1. W2MoS6, sheet, +4.8% uniaxial strain along a shortest lattice vector, other dimensions held: PBEsol electron affinity 4.38 eV
2. cubic CuPt7 in Fm-3m, no. 225: PBE density of states within about 0.2 eV of the Fermi level 1.162 states/eV per atom
3. HgMg2SeTe2 in Imm2: PET-MAD-S 1.6+D3(BJ) (machine-learned potential) lowest optical phonon at the zone centre (negative if imaginary) 24.33 cm⁻¹
4. monoclinic Mn2TeSe2O8 in C2/c, no. 15: r2SCAN largest spin moment on one atom 4.550 μB
5. CdI2-type iron(II) bromide, uniaxial strain ε = -2% along [11-20]: rev-vdW-DF2 mean transverse strain 0.512 %
6. cubic ZnMgFeH6 in F-43m, no. 216: PBE volume 7.0 Å³ per atom
7. monoclinic MnCoCl2Br2 in C2/m, no. 12: LDA (remark: not the ground state) volume 20.3 Å³ per atom
8. monoclinic RbMg4ScAs4 in P2/m, no. 10, ε_biax = +1% in the (001) plane: PBE hole mass (harmonic mean over directions) 0.211 m_e
9. trigonal MgCo2O3 in P3m1, no. 156: PBE volume 12.0 Å³ per atom
10. tetragonal BaZrO3 (barium zirconate) in I4/mcm, no. 140: PBEsol volume 14.6 Å³ per atom [lab value: BaZrO3 (Pm-3m): volume 14.73 Å³/atom (diffraction)]
11. fluorite titanium dioxide in Fm-3m, no. 225: LAK Poisson's ratio (Hill average) 0.324 [lab value: TiO2 (rutile, P42/mnm): Poisson's ratio 0.278]
12. L12 Ni3Fe in Pm-3m, no. 221: r2SCAN volume 10.9 Å³ per atom [lab value: volume 11.14 Å³/atom (diffraction)]
13. Mg2Cd2I5Cl3, 2D form, under an in-plane biaxial strain of +4%: HSE06 electron affinity 3.61 eV
14. rhombohedral AsI3 (arsenic triiodide) in R-3, no. 148, uniaxial strain ε = +2% along [1-100]: r2SCAN+D3(BJ) volume 39.2 Å³ per atom [lab value: unstrained AsI3 (R-3): volume 40.19 Å³/atom (diffraction)]
15. PbHgSTe in R3m: PBE (remark: doubtful: it includes the strain energy of another functional's geometry) formation energy -0.16 eV per atom
16. trigonal Ga5AlP6 in P3m1, no. 156: SevenNet-0+D3(BJ) (machine-learned potential) volume 20.2 Å³ per atom